Computed values

Calculations on tetragonal Sn5HgIr4TaSc4Li5 (I-4) with DFT-r2SCAN yield a formation energy of -0.71 eV/atom.
Calculations on trigonal PtCa2H2 (P-3m1) with DFT-HSE06 yield a magnetic moment of 0.00 μB/atom.
With Boltzmann equation in r2SCAN+rVV10, we obtain for MgHgSn2P4 (I-42m) (temperature: 300) a mean lattice thermal conductivity at 300 K by the Boltzmann equation in r2SCAN of 5.81 W/(m K), a mean width of the phonons, as a share of their frequency, in r2SCAN with dispersion forces at 300 K of 1.0 % and a share of the lattice thermal conductivity that is tunnelling between modes at 300 K by the Boltzmann equation in r2SCAN of 1.51 %.
Calculations on cubic AuPd6Sb (Fm-3m) (spin-orbit: if heavy) with the bands' velocities (r2SCAN, with PBEsol's spin-orbit correction) yield a plasma energy in r2SCAN, with any correction for spin-orbit coupling of 2.75 eV.
With r2SCAN+U, we obtain for monoclinic Mn7Co3O11 (P2_1) a volume of 12.3 Å³/atom.
Calculations on rhombohedral TeSe2 (R-3m) with HSE06+D3 yield a magnetic moment of 0.00 μB/atom.
With vdW-DF3-opt2, we obtain for tetragonal Re2PdO8 (P-4) a magnetic moment of 0.00 μB/atom.
With r2SCAN+rVV10, we obtain for rhombohedral Sn19Zn4Sr3Ba (R3m) a density of 5.97 g/cm³, an energy above competing phases of 42 meV/atom and a cohesive energy of 3.25 eV/atom.
With DFT-r2SCAN, we obtain for MgBeS2 (Pca21) a shear modulus of 36 GPa and a Young's modulus of 93 GPa.
Calculations on monoclinic Ga5Ta2Ti2Sb3 (P2) (element: Sb) with r2SCAN+rVV10, harmonic yield a root-mean-square displacement of Sb along one axis at 298 K by r2SCAN with dispersion forces of 0.068 Å.
With DFT-r2SCAN, we obtain for orthorhombic TiMgAs2O8 (Cmm2) a shear modulus of 123 GPa and a Young's modulus of 310 GPa.
Calculations on λ-Ta2O5 with DFT-HSE06 yield a calculated band gap of 3.77 eV. In experiments on Ta2O5 (Amm2), the band gap is 4.0 eV (powder, diffuse reflectance).